First-principles data

When Te substituting for Cl (next to 3 Mo) in WMoP2Cl2 in P3m1 (1 in 8) is calculated with PBE+D3(BJ), the unit-cell edge length a is 3.165 Å, the unit-cell edge length c is 12.16 Å, the mean distance between the dopant and its 3 nearest neighbours is 2.712 Å and the relative change in volume per atom is 0.872 %.
We ran PBE on Ga4In2PSb5 in Pm and found that its unit-cell edge length a is 7.652 Å, its lattice parameter b is 4.409 Å and its unit-cell edge length c is 10.83 Å.
When As substituting for Sn in Au5Sn in R32 (1 in 4) is calculated with PBEsol, the unit-cell edge length a is 5.051 Å, the unit-cell edge length c is 14.40 Å, the mean distance between the dopant and its 12 nearest neighbours is 2.903 Å and the relative change in volume per atom is -0.995 %.
When NiO2Sr in Cmcm is calculated with PBEsol, the unit-cell edge length a is 3.655 Å, the lattice parameter b is 16.09 Å and the unit-cell edge length c is 3.701 Å. When it is measured, a = 3.581, b = 16.362, c = 3.915 Å (diffraction, on the paper's own axes).
When Cl_Se (site 1 of 2) in SSeSn in P3m1 (1/8 substitution) is calculated with PBE+D3(BJ), the unit-cell edge length a is 3.760 Å, the unit-cell edge length c is 11.81 Å, the mean distance between the dopant and its 3 nearest neighbours is 2.785 Å and the relative change in volume per atom is -0.047 %.
When Ga_Si (site 1 of 2) in C2SiTa in P3m1 (1/8 substitution) is calculated with r²SCAN, the unit-cell edge length a is 3.251 Å, the unit-cell edge length c is 10.84 Å, the mean distance between the dopant and its 4 nearest neighbours is 2.050 Å and the relative change in volume per atom is 1.133 %.
We ran r²SCAN on O6PbSn2Sr in P4/mmm and found that its unit-cell edge length a is 4.074 Å, its unit-cell edge length c is 8.148 Å, its D_calc is 7.714 g cm⁻³, its average nearest-neighbor distance is 2.203 Å and its average distance from Pb to its 12 nearest neighbors is 2.896 Å.
When BiS2 in C2/m is calculated with PBEsol, the unit-cell edge length a is 15.75 Å, the lattice parameter b is 3.991 Å, the unit-cell edge length c is 11.20 Å, the D_calc is 6.539 g cm⁻³, the average nearest-neighbor distance is 2.458 Å and the cell angle beta (conventional cell) is 128.0 deg.
We ran PBEsol on Sn_Ta (site 1 of 3) in C3NbTa3 in R3m (8.33% Sn doping) and found that its unit-cell edge length a is 3.124 Å, its unit-cell edge length c is 30.60 Å, its mean distance between the dopant and its 6 nearest neighbours is 2.314 Å and its relative change in volume per atom is 1.364 %.
When a freestanding sheet of S4TaZr is calculated with PBEsol, the unit-cell edge length a is 3.452 Å, the lattice parameter b is 6.017 Å and the thickness d from the bottommost to the topmost atom is 3.031 Å.
We ran LDA on Ni2AlBi in Pmn21 and found that its unit-cell edge length a is 3.940 Å, its lattice parameter b is 5.988 Å, its unit-cell edge length c is 5.078 Å, its D_calc is 9.795 g cm⁻³, its average nearest-neighbor distance is 2.465 Å and its minimum atomic pair distance r_min is 2.382 Å.
When AsGaInN in R3m is calculated with PBE, the unit-cell edge length a is 3.716 Å and the unit-cell edge length c is 19.85 Å.
When Nb_W in ordered W0.5Mo0.5Si2 in P4/mmm (1/4 substitution) is calculated with PBE, the unit-cell edge length a is 3.229 Å, the unit-cell edge length c is 7.917 Å, the mean distance between the dopant and its 10 nearest neighbours is 2.648 Å and the relative change in volume per atom is 0.918 %.
We ran r²SCAN on N6Sc5Y in Pmmm and found that its unit-cell edge length a is 3.232 Å, its lattice parameter b is 4.591 Å and its unit-cell edge length c is 9.720 Å.
We ran PBE on Pb_In (next to 1 Ga, 2 S and 1 Se) in ordered In0.5Ga0.5S0.75Se0.25 in Pm (1/8 substitution) and found that its unit-cell edge length a is 4.849 Å, its lattice parameter b is 3.895 Å, its unit-cell edge length c is 10.47 Å, its mean distance between the dopant and its 4 nearest neighbours is 2.787 Å and its relative change in volume per atom is -0.549 %.
When As_S (site 5 of 5) in S5SeSn3 in Cm (10% As doping) is calculated with PBE+D3(BJ), the unit-cell edge length a is 12.84 Å, the lattice parameter b is 3.757 Å, the unit-cell edge length c is 8.545 Å, the mean distance between the dopant and its 3 nearest neighbours is 2.707 Å and the relative change in volume per atom is -2.387 %.